Calculated properties

* Fe1 Nd3 O6 (Cmc2₁, no. 36): r²SCAN+U and HSE06 (remark: signs depend on the cell's orientation) piezo coefficient d15 5.9 pC/N, piezo coefficient d24 1.9 pC/N, piezo coefficient d31 -0.1 pC/N, piezo coefficient d32 -1.3 pC/N, piezo coefficient d33 1.0 pC/N
* Ba1 Ge1 O9 Si3 (P-6c2, no. 188): DFT-r2SCAN (remark: signs depend on the cell's orientation) piezo coefficient d22 0.4 pC/N
* O5 Si1 Zn2 (Imm2, no. 44): DFT-r2SCAN (remark: signs depend on the cell's orientation) piezo coefficient d15 -4.5 pC/N, piezo coefficient d24 -5.3 pC/N, piezo coefficient d31 -1.3 pC/N, piezo coefficient d32 -3.2 pC/N, piezo coefficient d33 5.2 pC/N
* Al2 Cu2 S1 Se3 (C2, no. 5): DFT-r2SCAN (remark: signs depend on the cell's orientation) piezo coefficient d34 1.8 pC/N, piezo coefficient d36 0.8 pC/N
* bikitaite (LiAlSi₂O₆·H₂O) (P1, no. 1): DFT-r2SCAN (remark: signs depend on the cell's orientation) piezo coefficient d21 -0.2 pC/N, piezo coefficient d22 0.3 pC/N, piezo coefficient d23 -0.1 pC/N, piezo coefficient d24 1.5 pC/N, piezo coefficient d25 1.2 pC/N, piezo coefficient d26 -1.1 pC/N
* Ge1 Se1 Te1 (P1, no. 1): r²SCAN+rVV10 and r²SCAN (remark: signs depend on the cell's orientation) piezo coefficient d21 0.8 pC/N, piezo coefficient d22 -3.2 pC/N, piezo coefficient d23 -16.1 pC/N, piezo coefficient d24 18.6 pC/N, piezo coefficient d25 -29.8 pC/N, piezo coefficient d26 13.5 pC/N
* B6 Br1 K3 O10 (R3m, no. 160): DFT-r2SCAN (remark: signs depend on the cell's orientation) piezo coefficient d15 -1.9 pC/N, piezo coefficient d22 -0.1 pC/N, piezo coefficient d31 -2.3 pC/N, piezo coefficient d33 7.2 pC/N; vs measured: piezoelectric coefficient d33 = 6.69 pC/N (along c, on a single crystal)
* Ca2 N3 Ta1 (Cmc2₁, no. 36): DFT-r2SCAN (remark: signs depend on the cell's orientation) piezo coefficient d15 2.5 pC/N, piezo coefficient d24 1.0 pC/N, piezo coefficient d31 8.4 pC/N, piezo coefficient d32 15.3 pC/N, piezo coefficient d33 -38.6 pC/N
* Al1 Cu1 Se4 Zn2 (I-42m, no. 121): DFT-r2SCAN (remark: signs depend on the cell's orientation) piezo coefficient d14 -1.1 pC/N, piezo coefficient d36 -0.6 pC/N
* wurtzite CdSe (P63mc): r²SCAN+rVV10 and r²SCAN (remark: signs depend on the cell's orientation) piezo coefficient d15 -12.3 pC/N, piezo coefficient d31 -4.2 pC/N, piezo coefficient d33 7.9 pC/N; vs measured: piezoelectric coefficient d15 = -10.5 pC/N (hexagonal, single crystal), piezoelectric coefficient d31 = -3.92 pC/N (6mm, single crystal, 298 K), piezoelectric coefficient d33 = 7.8 pC/N (hexagonal, single crystal)
* Mo2 Se1 Te3 (P3m1, no. 156): r²SCAN+rVV10 and r²SCAN (remark: signs depend on the cell's orientation) piezo coefficient d15 1.4 pC/N, piezo coefficient d22 0.3 pC/N, piezo coefficient d31 -0.1 pC/N, piezo coefficient d33 4.2 pC/N
* Se4 Sn1 Zn2 (I-42m, no. 121): r²SCAN+rVV10 and r²SCAN (remark: signs depend on the cell's orientation) piezo coefficient d14 -3.6 pC/N, piezo coefficient d36 -5.3 pC/N
* MnSnTeO6 (P321): r²SCAN+U and HSE06 (remark: signs depend on the cell's orientation) piezo coefficient d11 0.5 pC/N, piezo coefficient d14 -1.5 pC/N
* half-Heusler HfIrSb: DFT-r2SCAN (remark: signs depend on the cell's orientation) piezo coefficient d14 -2.2 pC/N
* Ca1 Ge1 Se2 (Pm, no. 6): r²SCAN+rVV10 and r²SCAN (remark: signs depend on the cell's orientation) piezo coefficient d11 -12.3 pC/N, piezo coefficient d12 7.7 pC/N, piezo coefficient d13 -2.4 pC/N, piezo coefficient d15 -7.3 pC/N, piezo coefficient d24 33.5 pC/N, piezo coefficient d26 -39.9 pC/N
* Ba1 Ga3 La1 O7 (Cmm2, no. 35): DFT-r2SCAN (remark: signs depend on the cell's orientation) piezo coefficient d15 -6.9 pC/N, piezo coefficient d24 15.9 pC/N, piezo coefficient d31 -1.0 pC/N, piezo coefficient d32 1.6 pC/N, piezo coefficient d33 1.8 pC/N
* O8 V3 Zn2 (P1, no. 1): r²SCAN+U and HSE06 (remark: signs depend on the cell's orientation) piezo coefficient d31 1.4 pC/N, piezo coefficient d32 1.4 pC/N, piezo coefficient d33 -1.6 pC/N, piezo coefficient d34 -0.1 pC/N, piezo coefficient d35 -5.0 pC/N, piezo coefficient d36 0.5 pC/N
* Ga2 S2 Se2 Zn1 (P1, no. 1): DFT-r2SCAN (remark: signs depend on the cell's orientation) piezo coefficient d11 0.7 pC/N, piezo coefficient d12 -0.2 pC/N, piezo coefficient d13 -0.1 pC/N, piezo coefficient d14 -1.7 pC/N, piezo coefficient d15 0.5 pC/N, piezo coefficient d16 -0.2 pC/N
* IrF4 (Fdd2): r²SCAN and HSE06 (remark: signs depend on the cell's orientation) piezo coefficient d15 -0.3 pC/N, piezo coefficient d24 4.1 pC/N, piezo coefficient d31 -0.7 pC/N, piezo coefficient d32 -0.2 pC/N, piezo coefficient d33 10.4 pC/N
* Ba1 La1 N1 O1 (Pca2₁, no. 29): DFT-r2SCAN (remark: signs depend on the cell's orientation) piezo coefficient d15 1.1 pC/N, piezo coefficient d24 2.4 pC/N, piezo coefficient d31 58.4 pC/N, piezo coefficient d32 49.2 pC/N, piezo coefficient d33 -153 pC/N
* HgBeS2 (Cm): DFT-r2SCAN (remark: signs depend on the cell's orientation) piezo coefficient d11 4.3 pC/N, piezo coefficient d12 -0.9 pC/N, piezo coefficient d13 -2.1 pC/N, piezo coefficient d15 5.8 pC/N, piezo coefficient d24 -3.2 pC/N, piezo coefficient d26 -6.9 pC/N
* As2 C1 O5 (P1, no. 1): r²SCAN+rVV10 and r²SCAN (remark: signs depend on the cell's orientation) piezo coefficient d31 -0.1 pC/N, piezo coefficient d32 4.5 pC/N, piezo coefficient d33 -4.4 pC/N, piezo coefficient d34 26.5 pC/N, piezo coefficient d35 -25.4 pC/N, piezo coefficient d36 -9.6 pC/N
* Al2 S6 Zn3 (R3, no. 146): DFT-r2SCAN (remark: signs depend on the cell's orientation) piezo coefficient d11 0.4 pC/N, piezo coefficient d14 1.0 pC/N, piezo coefficient d15 -4.6 pC/N, piezo coefficient d22 0.0 pC/N, piezo coefficient d31 -1.5 pC/N, piezo coefficient d33 1.8 pC/N
* TlIO3 (R3m): DFT-r2SCAN (remark: signs depend on the cell's orientation) piezo coefficient d15 77.7 pC/N, piezo coefficient d22 18.4 pC/N, piezo coefficient d31 -5.8 pC/N, piezo coefficient d33 58.3 pC/N